Calculated properties

Crystal  measured  Method  a-axis lattice constant [Å]  Crystal density [g/cm3]  Mean distance to the closest neighbouring atom [Å]  Average bond length from Hg to its 6 closest atoms [Å]
cubic perovskite CsHgF$_3$  a = 4.57 Å  DFT (PBE)  4.670  6.366  2.529  2.335